compound  symmetry  functional  remark  result  measured
tetragonal barium dioxide  I4/mmm, #139  HSE  -  calculated least direct gap 3.85 eV  -
wolframite-type zinc molybdenum oxide  -  r2SCANh  -  calculated least direct gap 3.43 eV; calculated band gap with spin-orbit coupling 3.40 eV; density 5.76 g/cm³; energy above competing phases -23 meV/atom  band gap 3.17 eV (powder, diffuse reflectance), band gap 3.22 eV (wolframite); ZnMoO4 (P-1): density 4.34 g/cm³
Pb2Zn(BO3)2  C2/m, #12  r²SCAN  -  calculated least direct gap 3.53 eV  -
Ba3GeO5  I4/mcm  HSE  -  calculated least direct gap 4.55 eV  -
yttrium aluminium monoclinic (Y4Al2O9)  P2_1/c, #14  PBE0  -  calculated least direct gap 6.82 eV; density 4.53 g/cm³; energy above competing phases 13 meV/atom  density 4.497 g/cm³ (ceramic, 99.5% dense, spark plasma sintered at 1800 C, Archimedes)
β-gallium sesquiselenide  -  HSEsol  -  calculated least direct gap 2.10 eV; calculated band gap with spin-orbit coupling 2.03 eV; density 5.14 g/cm³; energy above competing phases -19 meV/atom  band gap 1.98 eV (β, 300 K, electrical), band gap 2.04 eV (β, 77 K, indirect, electroabsorption)
Al2SbP  I-42d, #122  HSE  -  calculated least direct gap 1.80 eV  -
Cu2BeGeS4  I-4  HSE  -  calculated least direct gap 2.37 eV; calculated band gap with spin-orbit coupling 2.22 eV  -
ditin trioxide (Sn2O3)  R-3, #148  HSE  -  calculated least direct gap 3.47 eV; calculated band gap with spin-orbit coupling 3.45 eV  -
arsenic monoselenide (As4Se4)  P2_1/c, #14  HSE  -  calculated least direct gap 2.40 eV  -
Mg3Ga3N5  P-1, #2  r²SCAN  -  calculated least direct gap 1.96 eV  -
chalcopyrite CuBSe2  I-42d, #122  HSE06+D3  -  calculated least direct gap 2.27 eV; density 5.91 g/cm³; energy above competing phases -37 meV/atom  -
orthorhombic La2TiO5  -  HSE  -  calculated least direct gap 5.26 eV  -
K3TeCl  P2_1/m, #11  HSE  -  calculated least direct gap 2.31 eV  -
Cu2GaAlTe4  I-4, #82  HSE  -  calculated least direct gap 1.71 eV; calculated band gap with spin-orbit coupling 1.37 eV  Cu2GaAlTe4 (alloy, I-42d): band gap 1.65 eV (film, optical absorption), band gap 1.45 eV (nanostructure)
CsRbS  P4/nmm, #129  HSE  -  calculated least direct gap 3.16 eV  -
MgBe2Te3  Cmc2_1, #36  r²SCAN  -  calculated least direct gap 3.04 eV  -
Cs2Zn3S4  Ibam, #72  HSE  -  calculated least direct gap 4.09 eV; calculated band gap with spin-orbit coupling 4.04 eV  -
stannite CuZn2GaSe4  -  HSE  -  calculated least direct gap 1.76 eV; density 5.31 g/cm³; energy above competing phases 3 meV/atom  -
lanthanum stannate (La2Sn2O7)  P2_1/c, #14  HSE  -  calculated least direct gap 3.64 eV  La2Sn2O7 (cubic, Fd-3m): optical gap 3.93 eV (hydrothermal powder, 13 nm crystallites, from absorption edge, UV-vis diffuse reflectance)
hexagonal ErGaO3  -  HSE  4f levels left out  calculated least direct gap 4.79 eV; calculated band gap with spin-orbit coupling 4.72 eV  -
LiPrO2  P2_1/c, #14  HSE  4f levels left out  calculated least direct gap 5.27 eV  -
CuHg2AlTe4  I-42m  HSE  -  calculated least direct gap 0.93 eV; calculated band gap with spin-orbit coupling 0.67 eV  -
AgInMo2O8  P2/c  HSE  -  calculated least direct gap 3.43 eV; calculated band gap with spin-orbit coupling 3.29 eV; density 5.94 g/cm³; energy above competing phases 39 meV/atom  AgInMo2O8 (phase not stated): optical gap 2.25 eV (powder, nanostructure, hydrothermal nanosheets, from absorption edge, UV-vis diffuse reflectance)
BaCu2Te2  Pnma, #62  HSE06+D3  -  calculated least direct gap 1.15 eV; calculated band gap with spin-orbit coupling 0.99 eV; density 7.08 g/cm³; energy above competing phases -29 meV/atom  -
corundum-type diindium trioxide  R-3c, #167  HSE  -  calculated least direct gap 2.74 eV; calculated band gap with spin-orbit coupling 2.74 eV  band gap 3.0 eV (corundum type, approximate); In2O3 (cubic, Ia-3): band gap 2.8 eV (direct)
tricalcium tungstate (Ca3WO6)  R3, #146  HSE  -  calculated least direct gap 5.09 eV  -
SnNb2O6  C2/c  HSE  -  calculated least direct gap 2.57 eV; calculated band gap with spin-orbit coupling 2.45 eV  optical gap 2.3 eV (powder, diffuse reflectance)
Cs2Zr(BO3)2  R-3m, #166  HSE  -  calculated least direct gap 5.22 eV  -
Li2Mg3Si2  P2/m, #10  HSE  -  calculated least direct gap 0.49 eV  -
Ag2Ga2Se3S  C2, #5  HSE06+D3  -  calculated least direct gap 1.75 eV; density 5.62 g/cm³; energy above competing phases 2 meV/atom  -
La2WO6  Pmn2_1, #31  r²SCAN  -  calculated least direct gap 3.31 eV  -